AlB2-type ScB2 (P6/mmm) by DFT-r2SCAN => density ρ 3.67 g/cc, cohesion energy 6.37 eV per atom, electronic DOS g(EF) 0.283 per eV per atom; vs lab value: density 3.65 g/cm³
alpha-sodium ferrite (R-3m) by r2SCAN+U => maximum local moment m_max 4.03 Bohr magnetons, magnetization 0.00 T, energy by which FM order is favored over the best competing order -1 meV per magnetic atom; vs lab value: saturation moment per atom 1.25 μB (in a saturating field, pulsed-field magnetization to 25 T); NaFeO2 (β, Pna21): ordered moment 4.2 μB (for Fe, 290 K)
Ho-U-Ni compound HoU2Ni9 (R-3m) by DFT-r2SCAN => E_f -0.30 eV per atom
Ca16Bi31AsO64 (Cm) by DFT-HSE06 => calculated energy band gap 2.82 eV